DFT results

Within vdW-DF-C09, InO2V (space group #166) is found to have a total magnetic moment per atom of 0.40 μB per atom.
Within LDA, Hg2SeSn2Te3 (space group #160) is found to have a DOS near E_F (about ±0.2 eV) of 0.360 states/eV per atom.
Within MACE-MPA-0 (machine-learned potential), Ge7PbSiSn (space group #8) is found to have a cell volume per atom of 25.6 Å^3/atom.
Within HSE06, CuGaV4 (space group #65) is found to have a cell volume per atom of 13.3 Å^3/atom.
Within PBEsol, CuLaPt2Si2 (space group #164) is found to have a DOS near E_F (about ±0.2 eV) of 0.531 states/eV per atom, a ħω_p (directional average) of 5.338 eV, an intraband plasma energy for polarisation parallel to the basal plane of 6.040 eV, a c-axis Drude plasma frequency of 3.538 eV, a directionally averaged resistivity–mean free path product of 11.14 10⁻¹⁶ Ω m² and a (ρλ)_ab of 9.266 10⁻¹⁶ Ω m².
AuIn2 (space group Fm-3m) (+1% biaxial strain in the (110) plane) was studied in MACE-MPA-0 (machine-learned potential), where its frequency of the lowest Γ-point optical mode (negative values denote imaginary frequencies) equals 101.7 cm^-1.
AlGa3Sr2 (space group #187) was studied in PBEsol, where its ħω_p (directional average) equals 3.721 eV, its intraband plasma energy for polarisation parallel to the basal plane equals 4.142 eV, its c-axis Drude plasma frequency equals 2.686 eV, its directionally averaged resistivity–mean free path product equals 19.79 10⁻¹⁶ Ω m², its (ρλ)_ab equals 16.38 10⁻¹⁶ Ω m² and its ρ × λ parallel to the c axis equals 33.91 10⁻¹⁶ Ω m².
Within LDA, Ca2N6SrZr3 (space group #12) is found to have an orientationally averaged effective hole mass (harmonic average) of 0.402 mₑ.
Within r2SCAN, GeNiZr2 (space group #11) is found to have a frequency of the lowest Γ-point optical mode (negative values denote imaginary frequencies) of 93.34 cm^-1.
Within PBEsol, Ba2CaF6 (space group #71) is found to have a frequency of the lowest Γ-point optical mode (negative values denote imaginary frequencies) of 83.27 cm^-1, an orientationally averaged electronic relative permittivity ε_r,∞ of 2.411 and a zero-frequency electronic refractive index (directional average) of 1.553.
La2Se3Sr (space group #164) was studied in PBEsol (remark: without LO-TO splitting), where its top zone-centre optical mode equals 193 cm^-1.
RbLiHgF6 (space group P312) was studied in HSE06, where its cell volume per atom equals 17.7 Å^3/atom.
alpha-NaFeO2-type HfN2Sr (space group #166) (+2% biaxial strain in the (0001) plane, other dimensions held) was studied in HSEsol, where its calculated band gap E_g equals 1.20 eV.
Within r2SCAN, Na2Cd2F4BrCl (space group I4mm) is found to have a formation enthalpy of -2.27 eV per atom.
AgAsCaO4 (space group #63) was studied in r2SCAN+D3(BJ)-ATM, where its calculated band gap E_g equals 1.92 eV.
In2Al2As3Sb (space group R3m) was studied in SG4, where its K_0 equals 57 GPa.
CsCl-type InPd was studied in PBEsol, where its maximum zone-centre phonon frequency ω_max of the modelled cell equals 174.7 cm^-1.
Within HSE06, NbGaBr6 (space group R-3) is found to have a calculated minimum direct band gap of 1.358 eV.
Within r2SCAN, AlBIn4Ir4 (space group #12) is found to have a frequency of the lowest Γ-point optical mode (negative values denote imaginary frequencies) of 77.00 cm^-1.
Na8O3Se (space group #221) was studied in PBEsol, where its arithmetic mean of the Voigt and Reuss shear moduli equals 20.67 GPa, its isotropic Young's modulus in the Voigt–Reuss–Hill (VRH) scheme equals 52.54 GPa, its maximum zone-centre phonon frequency ω_max of the modelled cell equals 325.3 cm^-1, its Hill-averaged Poisson ratio equals 0.271, its longitudinal sound velocity v_l (polycrystalline) equals 5.090 km/s and its isotropic aggregate V_S equals 2.854 km/s.
Within HISS, Cl2K (space group #12) is found to have a frequency of the lowest Γ-point optical mode (negative values denote imaginary frequencies) of 42.71 cm^-1.
Within PBEsol, geikielite (magnesium titanium trioxide) (space group #148) (-4.5% uniaxial strain along [0001], other dimensions held) is found to have a calculated band gap E_g of 3.57 eV. Experiment gives unstrained MgTiO3 (geikielite, R-3) a band gap of 3.7 eV.
Within r2SCAN+D3(BJ), gallium monosulfide (GaS) (space group #166) (remark: doubtful: two programs disagree under rev-vdW-DF2) is found to have a c-axis lattice thermal conductivity at 300 K of 2.362 W/m-K. As measured, GaS (P63/mmc) has a thermal conductivity of 10 W/(m K) (single crystal, in the basal plane, 295 K, steady-state heat flow).
Within r2SCAN, MgZn2O3 (space group I-4m2) (-2.25% biaxial strain in the (110) plane) is found to have a calculated minimum direct band gap of 1.934 eV. When MgZn2O3 (alloy, P63mc) is measured, the band gap is 3.99 eV (film, optical transmission).